tetragonal Zr$_3$Rh$_2$In$_2$ intermetallic (space group No. 139); PBEsol; energy of formation -0.50 eV/atom
rhombohedral Gd$_6$CmO$_{12}$ (space group No. 148); HSE06; calculated band gap 1.59 eV
orthorhombic YNiSi (yttrium nickel silicide) (space group No. 62); r2SCAN; bulk modulus 116 GPa
trigonal HfS$_2$ (hafnium sulfide) (space group No. 164); r2SCAN; shear modulus 20 GPa; Young's modulus 49 GPa
monoclinic MnN (manganese nitride) (space group No. 8); r2SCAN; shear modulus 120 GPa; Young's modulus 296 GPa
tetragonal Pt$_{12}$Si$_5$P (space group No. 123); r2SCAN; net moment 0.00 μB/atom
K3MoO5 (space group P63mc); r2SCAN+U; energy of formation -1.92 eV/atom
orthorhombic Mo$_3$GaSi$_5$ (molybdenum gallium silicide) (space group No. 62), (010) facet; r2SCAN; surface energy 2.21 J/m2
Cu7InAl6O14 (space group R-3); r2SCAN; electronic permittivity by r2SCAN 5.18
tetragonal CaSiN$_2$ (space group No. 122), neutral N vacancy, nitrogen chemical potential at its upper limit; r2SCAN; defect formation energy 5.06 eV
triclinic CuIn$_2$(AsF$_6$)F$_8$ (space group No. 2), (001) facet; r2SCAN+rVV10; semilocal ionisation energy 11.04 eV; semilocal electron affinity 9.76 eV
orthorhombic N$_2$O$_3$ (space group No. 19); HSE06+D3; volume 15.1 Å³/atom; vs measured: volume 14.18 Å³/atom (diffraction)
orthorhombic AlBN$_2$ (space group No. 33), (100) facet; r2SCAN; surface energy 1.75 J/m2
monoclinic CaIrO$_3$ (calcium iridium oxide) (space group No. 14), spin-paired calculation; r2SCAN; density 8.15 g/cm³; cohesive energy 5.39 eV/atom
rhombohedral Zr$_5$CN$_4$ (space group No. 166), (10-17) facet; r2SCAN; surface energy 1.88 J/m2
tetragonal NaSr$_5$GeSe$_5$ (space group No. 111); r2SCAN; volume 30.2 Å³/atom
kesterite Ag$_2$CdSnSe$_4$; r2SCAN; electronic permittivity by r2SCAN 9.04
C49 TiSi2 (space group Cmcm), (131) surface; r2SCAN (remark: on (131), next to Si and Ti); energy of H2's fragments side by side in r2SCAN -0.64 eV
monoclinic Li$_7$Ho$_8$CuO$_{16}$ (lithium holmium copper oxide) (space group No. 6); r2SCAN; volume 12.2 Å³/atom
antiperovskite Li$_3$OCl, (210) facet; r2SCAN; surface energy 0.71 J/m2
monoclinic GdY$_2$Sc$_2$ZrO$_{12}$ (space group No. 8); r2SCAN; energy of formation -3.21 eV/atom
monoclinic Cs$_{10}$LiBiCu$_4$Nb$_4$Te$_{20}$ (space group No. 5); r2SCAN+rVV10; density 5.17 g/cm³; energy above competing phases 35 meV/atom; cohesive energy 3.44 eV/atom
monoclinic LiMg$_6$Zn$_3$Be$_3$ScS$_{14}$ (space group No. 6); r2SCAN; net moment 0.00 μB/atom
Pt2Ag3 (space group R-3m); r2SCAN; net moment 0.00 μB/atom
Cu3TaSe2S2 (space group Cmm2); HSE06; calculated least direct gap 3.15 eV
CaLa2Pd2 (space group R-3); r2SCAN; energy of formation -0.68 eV/atom
Mn4Co4Rh4SnSb3 (space group P4/mmm); r2SCAN; volume 14.4 Å³/atom
hexagonal HgZr$_4$N$_3$ (mercury zirconium nitride) (space group No. 194), (10-10) facet; r2SCAN; work function 3.22 eV
rhombohedral ZnSn(BO$_3$)$_2$ (space group No. 148); r2SCAN+rVV10; energy of formation -2.25 eV/atom
tetragonal Sr$_5$Mg$_{21}$Ge$_{15}$ (strontium magnesium germanide) (space group No. 83); r2SCAN; bulk modulus 50 GPa
Mg12Sb6ON17 (space group P1); r2SCANh; net moment 0.00 μB/atom
orthorhombic Ta$_6$Mo$_5$Pt intermetallic (space group No. 71), (001) facet; r2SCAN; surface energy 2.77 J/m2